ordered MnAl0.5Ga0.5 (P4/mmm, No. 123) by DFT (r2SCAN) => cell volume per atom 13.4 Å3/atom
intermetallic ZnHf4In5 (P4/mmm, No. 123) by DFT-PBEsol => cell volume per atom 20.6 Å3/atom
intermetallic VAg3 (P63/mmc, No. 194) by PBEsol+DMFT => long-time d-shell moment in the paramagnet (maximum over sites) 4.385 μ_B, maximum equal-time d-shell moment 4.461 μ_B
lithium manganese copper oxide Li14MnCuO9 (P3, No. 143), (0001) plane strained biaxially by +1% by DFT (r2SCAN) => strain component in the direction normal to (0001) -0.749 %
C10H6Cl2N2S2 (P-1, No. 2), P = 3 GPa by MGGAC => effective mass of electrons 0.90 m_0
Sr2AgBi (P4/mmm), started as P4/mmm (form 1) by DFT-PBEsol => E_f -0.53 eV per atom
BePb5S4Te2 (P3m1, No. 156) by DFT (r2SCAN) => calculated density 5.857 g/cm3, average distance from each atom to its closest neighbor 2.676 Å, length of lattice vector a 4.145 Å, lattice parameter c 27.22 Å, avg. NN distance at the Pb site (4 neighbors) 2.955 Å
intermetallic TiAu2 (I4/mmm, No. 139) by DFT-PBEsol => cell volume per atom 16.6 Å3/atom [experiment: volume 16.74 Å³/atom (diffraction)]
intermetallic PuCo2 (Fd-3m, No. 227) by DFT-PBEsol (remark: doubtful: the cell is unstable against strain in DFT) => isotropic aggregate VP 3.644 km/s, transverse elastic wave velocity in the polycrystal 1.797 km/s, ΘD (elastic) 250.4 K
strontium magnesium iridium silicide SrMg2Ir4Si4 (I-42m, No. 121), -3% [100] uniaxial strain by SCAN => calculated band-gap energy 0.00 eV
potassium magnesium tin silicide K4Mg2SnSi (Amm2, No. 38) by LAK => cell volume per atom 36.7 Å3/atom
intermetallic Zr2Pt2GaAl (P-6m2, No. 187), [1-100]–[0001] shear strain: +2.25% by PET-OMat-S (machine-learned potential) => elastic strain energy 0.977 meV/atom, shearing stress 0.826 GPa
barium copper oxide BaCu2O2 (I41/amd, No. 141), +1% [100] uniaxial strain by optB88-vdW => hole effective mass mh* harmonically averaged over directions 0.915 m_0
SrPd3B (Imma) by hybrid DFT (HSE06) => cell volume per atom 18.3 Å3/atom
niobium cobalt silicide NbCoSi (P-62m, No. 189) by DFT-PBEsol => E_f -0.62 eV per atom
gallium vanadium selenide GaVSe4 (P-1, No. 2) by DFT (LDA) => calculated band-gap energy 0.00 eV
Na3ClI2 (Imm2, No. 44) by DFT-PBEsol => E_f -1.48 eV per atom
C10H6B2F4N4 (C2/m), at 4 GPa by MACE-MPA-0+D3(BJ) (machine-learned potential) (remark: without LO-TO splitting) => maximum zone-center phonon frequency (no LO-TO splitting) 3466 cm-1
Cd5Hg2Se2Te5 (R3m, No. 160) by Stillinger-Weber (force field) => incompressibility 45 GPa
intermetallic LaNi4Co (Cmmm, No. 65) by SevenNet-l3i5 (machine-learned potential) => E_f -0.25 eV per atom [experiment: LaNi4Co (CaCu5 type, P6/mmm): formation enthalpy -147.3 kJ/mol (298 K)]
alpha-cristobalite GeO2 (P41212) by GW (G0W0@r²SCAN) => calculated Eg (direct) 6.697 eV [experiment: GeO2 (rutile, P42/mnm): band gap 4.68 eV (10 K, optical absorption)]
intermetallic LaAgIn2Al (I-4m2, No. 119) by PET-OMat-S (machine-learned potential) (remark: without LO-TO splitting) => maximum zone-center phonon frequency (no LO-TO splitting) 223 cm-1
strontium iron vanadium fluoride SrFeVF7 (C2, No. 5) by DFT (r2SCAN) => largest atomic spin magnetic moment 3.780 μ_B
lutetium aluminum silicide LuAlSi2 (P-3m1, No. 164) by WC (remark: doubtful: it includes the strain energy of another functional's geometry) => E_f -0.40 eV per atom